| crystal | symmetry | system | method | remark | result | measured |
|---|---|---|---|---|---|---|
| Ti4CrMoN6 | C2/m | +3.6% uniaxial strain along [100] | CHGNet 0.3.0 (machine-learned potential) | - | volume 9.6 Å³ per atom | - |
| indium gallium sulfide (InGaS2) | R3m | - | optB88-vdW | without LO-TO splitting | ω_max(Γ) 315 cm⁻¹ | - |
| Mg3ZnSe4 | Cmmm | - | GGA-PBEsol | - | mass per unit volume 4.775 g cm⁻³; mean nearest-neighbour distance 2.680 Å; length of lattice vector a 7.637 Å; b-axis length 10.84 Å; unit cell dimension c 3.816 Å; average of the 6 shortest interatomic distances from the Se site 2.703 Å | - |
| intermetallic Mn6GaBi | P-6m2 | +1.6% uniaxial strain along [0001] | PET-OMat-S (machine-learned potential) | - | volume 13.8 Å³ per atom | - |
| alpha-quartz silica | - | +1% biaxial strain in the (0001) plane | GGA-PBEsol | - | computed E_g^dir 5.958 eV | unstrained SiO2 (P42/mnm): optical gap = 8.75 eV (single crystal, 290 K, optical absorption threshold) |
| WSSe | P3m1 | - | PBE+D3(BJ) | - | volume 18.6 Å³ per atom | - |
| Sn3S4Se2 | Cm | -1.5% biaxial strain in the (001) plane | DFT-LDA | - | harmonic mean of the directional hole effective masses 0.727 mₑ | - |
| platinum palladium nickel germanide (PtPd2NiGe4) | Pm | -1.5% biaxial strain in the (001) plane | AM05 | - | DOS within ~0.2 eV of E_F 0.318 states/eV per atom; strain energy 4.372 meV atom⁻¹; half-trace of the in-plane stress tensor (compression negative) -2.999 GPa | - |
| AlCoNi | P3m1 | - | MACE-MPA-0 (machine-learned potential) | - | E_form -0.25 eV atom⁻¹ | - |
| silver copper bromide (Ag2CuBr3) | P-3m1 | - | PET-MAD-S 1.6 (machine-learned potential) | doubtful: the cell is unstable against strain in DFT | elastic modulus C11 8.03 GPa; elastic modulus C12 89.01 GPa; elastic modulus C13 43.05 GPa; elastic modulus C33 64.13 GPa; elastic modulus C44 7.06 GPa | - |
| SnGeSi | P3m1 | - | SCAN | - | DOS within ~0.2 eV of E_F 0.023 states/eV per atom | - |
| niobium tungsten telluride (NbWTe4) | P-6m2 | - | optB88-vdW | - | DOS within ~0.2 eV of E_F 0.579 states/eV per atom | - |
| Li7TaO6 | R3 | +0.75% uniaxial strain along [1-100] | HSE06@PBE | - | computed E_g^dir 6.609 eV | - |
| intermetallic Co3Pd5Ni2 | P3m1 | - | SevenNet-l3i5 (machine-learned potential) | without LO-TO splitting | ω_max(Γ) 334 cm⁻¹ | - |
| NiCu2Ru | P4/mmm | - | PET-OMat-S (machine-learned potential) | - | arithmetic mean of the Voigt and Reuss shear moduli 52.70 GPa; modulus of elasticity (Hill average) 142.9 GPa; elastic modulus C11 205.7 GPa; elastic modulus C12 160.3 GPa; elastic modulus C13 146.9 GPa; elastic modulus C33 181.1 GPa | - |
| breithauptite (NiSb) | P63/mmc | +2% uniaxial strain along [0001] | LAK | - | computed E_gap 0.00 eV | - |
| beta-tin germanium | - | - | PET-OMat-S (machine-learned potential) | - | arithmetic mean of the Voigt and Reuss shear moduli 48.31 GPa; modulus of elasticity (Hill average) 117.5 GPa; energy difference ΔE with respect to the Cmcm phase 174.6 meV atom⁻¹; ν_H 0.216; polycrystalline longitudinal elastic wave velocity v_l 4.626 km/s; shear sound speed (polycrystalline) 2.784 km/s | Ge (Fd-3m): shear modulus = 55.3 GPa, Young's modulus = 131.6 GPa (isotropic aggregate from single-crystal elastic data), longitudinal speed of sound = 5400 m/s (low frequency), transverse speed of sound = 3.1 km/s (293 K); Ge (diamond cubic, Fd-3m): Poisson's ratio = 0.278 (125 to 375 K) |
| titanium dioxide-II | - | - | GFN1-xTB (tight binding) | - | volume 9.2 Å³ per atom | TiO2 (P42/mnm): volume = 10.41 Å³/atom (diffraction) |
| argutite (germanium dioxide) | - | - | PET-MAD-S 1.6 (machine-learned potential) | - | volume 9.3 Å³ per atom | volume = 9.21 Å³/atom (diffraction) |
| InGaAl2N4 | P-42m | +3% biaxial strain in the (100) plane | HSE06@PBE | - | computed E_g^dir 2.941 eV | - |
| aluminum indium nitride (AlInN2) | P-4m2 | on the lattice of ScInN2 | revPBE | - | computed E_gap 0.38 eV | Al0.5In0.5N (alloy, wurtzite, P63mc): optical gap = 2.56 eV (film, sputtered on sapphire, degenerate n-type 10^20-10^21 cm-3, Burstein-Moss shifted) |
| molybdenum niobium selenide (Mo3NbSe8) | Pmm2 | - | PBE+D3(BJ) | - | E_form -0.72 eV atom⁻¹ | - |
| tungsten titanium vanadium oxide (WTi2VO8) | C222 | - | SevenNet-0 (machine-learned potential) | doubtful: it relaxed to a cell whose proportions differ from the given one's by over 8% | lowest zone-center optical phonon frequency (negative if imaginary) 63.50 cm⁻¹ | - |
| Sc3Ga2AlN6 | Cm | -0.8% biaxial strain in the (100) plane | AM05 | - | harmonic mean of the directional hole effective masses 0.847 mₑ | - |
| molybdenum ditelluride (MoTe2) | - | 2D sheet | GGA-PBEsol | - | mean nearest-neighbour distance 2.713 Å; out-of-plane distance between the outermost atoms 3.616 Å; length of lattice vector a 3.503 Å; average of the 3 shortest interatomic distances from the Te site 2.713 Å | - |
| intermetallic Ti2TaMoRu4 | P4/mmm | - | GGA-PBE | - | volume 15.1 Å³ per atom | - |
| potassium bifluoride (KHF2) | I4/mcm | +2.4% biaxial strain in the (110) plane | GGA-PBEsol | - | computed E_gap 7.29 eV | - |
| copper zinc oxide (CuZn3O4) | P3m1 | - | MACE-MPA-0 (machine-learned potential) | - | incompressibility 128 GPa | - |
| scandium gallium nitride (ScGaN2) | P3m1 | +1% biaxial strain in the (11-20) plane | GLLB-SC | - | electron effective mass m* 0.23 mₑ | - |
| copper indium fluoride (CuInF4) | C2/m | -1.6% biaxial strain in the (001) plane | PBE+D3(BJ) | doubtful; without LO-TO splitting | ω_max(Γ) 414 cm⁻¹ | - |
| ReSnS2Se2 | P3m1 | - | rev-vdW-DF2 | - | volume 21.5 Å³ per atom | - |
| palladium nickel silicide (PdNiSi2) | Pmn2_1 | +3% uniaxial strain along [001], other dimensions held | DFT-LDA | - | mean nearest-neighbour distance 2.341 Å; minimum distance from Si to its nearest neighbors 2.332 Å; longest Si–neighbour distance in the first coordination sphere 2.708 Å | - |